orthorhombic EuF3 by LAK -> formation energy -4.06 eV/atom; vs experiment: formation enthalpy = -1636 kJ/mol (298 K)
Heusler Ni2MnIn by r2SCAN0 -> formation energy -0.34 eV/atom; vs experiment: formation enthalpy = -98 kJ/mol (give or take 0.021, by direct reaction calorimetry)
trigonal Mg3Sb2, structure relaxed with r2SCAN+rVV10 by evGW0 -> calculated least direct gap 2.14 eV
Sm2Ti2O5S2 [I4/mmm] by HSEsol -> volume 14.8 Å³/atom; vs experiment: volume = 15.22 Å³/atom (diffraction)
C16 Zr2Ni [I4/mcm] by rev-vdW-DF2 -> isotropic shear modulus 21.7 GPa, isotropic Young's modulus 61.5 GPa, isotropic Poisson's ratio 0.419, elastic constant C11 170 GPa, elastic constant C12 129 GPa, elastic constant C13 93.4 GPa; vs experiment: C11 = 154.77 GPa (single crystal, 293 K), C12 = 128.2 GPa (single crystal, 293 K), C13 = 85.7 GPa (single crystal, 293 K); Zr2Ni (I4/mcm): Young's modulus = 76.82 GPa (polycrystal, film, nanoindentation)
AlTi4N3 MAX phase by PBE (remark: without LO-TO splitting) -> highest zone-center phonon frequency 595 cm-1; vs experiment: highest zone-centre phonon = 596 cm⁻¹ (highest Raman-active mode, E1g, Raman spectroscopy)
ZrNiSn half-Heusler by MS2 -> calculated least direct gap 0.95 eV; vs experiment: smallest direct gap = 1.0 eV (half-Heusler, single crystal, optical reflectivity with Kramers-Kronig analysis)
YNiSb [F-43m], geometry: r2SCAN by r2SCAN with independent particles and HSE06's gap, where absorption reaches 1 per μm (remark: by direct transitions alone, 1.06 eV above the indirect gap) -> calculated optical gap 1.50 eV
C14 Laves phase NbFe2 [P63/mmc] by vdW-DF-cx -> formation energy -0.19 eV/atom; vs experiment: formation enthalpy = -14.7 kcal/mol (298 K)
EuPO4 [P2_1/c] by r2SCANh -> elastic constant C33 203 GPa, elastic constant C44 59.3 GPa, elastic constant C66 56.1 GPa
InBr3 [C2/m] by r2SCAN+rVV10 -> lattice constant a 6.729 Å, lattice constant b 11.648 Å, lattice constant c 6.683 Å, cell angle β 109.16 degrees; vs experiment: a = 6.646, b = 11.641, c = 6.633 Å (diffraction, on the paper's own axes)
Ru3Sn7 [Im-3m] by LDA -> formation energy -0.23 eV/atom
K2Hg(CN)4 [Fd-3m] by PBE0 -> isotropic shear modulus 3.67 GPa, isotropic Young's modulus 10.2 GPa, isotropic Poisson's ratio 0.392, elastic constant C11 21.9 GPa, elastic constant C12 12.7 GPa, elastic constant C13 12.7 GPa
Ca4GdO(BO3)3 [Cm] by optB86b-vdW -> isotropic shear modulus 41.4 GPa, isotropic Young's modulus 110 GPa, isotropic Poisson's ratio 0.325, elastic constant C11 168 GPa, elastic constant C12 67.3 GPa, elastic constant C13 83.5 GPa
D022 NbAl3 by revPBE+D3 -> formation energy -0.44 eV/atom
beta-Ga2O3 [C2/m] by r2SCAN+D4 -> volume 10.4 Å³/atom; vs experiment: volume = 10.44 Å³/atom (273 K, diffraction)
Li2PbGeS4 [I-42m] by PBEsol -> formation energy -0.84 eV/atom
TiMn2 Laves phase by r2SCAN -> volume 14.2 Å³/atom; vs experiment: volume = 13.38 Å³/atom (diffraction)
SnF4 [I4/mmm] by SCAN -> lattice constant a 4.071 Å, lattice constant c 7.784 Å; vs experiment: a = 4.05, c = 7.93 Å (tetragonal)
filled skutterudite PrRu4P12 by vdW-DF2 -> isotropic shear modulus 86.6 GPa, isotropic Young's modulus 210 GPa, isotropic Poisson's ratio 0.213, elastic constant C11 234 GPa, elastic constant C12 66.4 GPa, elastic constant C13 66.4 GPa
CsCl-type TlBr, structure relaxed with r2SCAN+rVV10 by HSE06 (remark: on the structure from r²SCAN+rVV10, of the electrons alone, at long wavelengths) -> refractive index 2.35, birefringence 0.000; vs experiment: refractive index = 2.418 (cubic, at 589 nm)
rock-salt SrO [Fm-3m], geometry: r2SCAN by DD-RSH-CAM with spin-orbit coupling -> calculated band gap 6.36 eV; vs experiment: band gap = 5.7 eV
alpha-Bi2O2(SeO3), structure relaxed with r2SCAN+rVV10 by r2SCAN (remark: of the electrons alone, at long wavelengths) -> refractive index 2.19, birefringence 0.123
beta-SiC by r2SCAN -> lattice constant a 4.356 Å; vs experiment: a = 4.349 Å (β (cubic))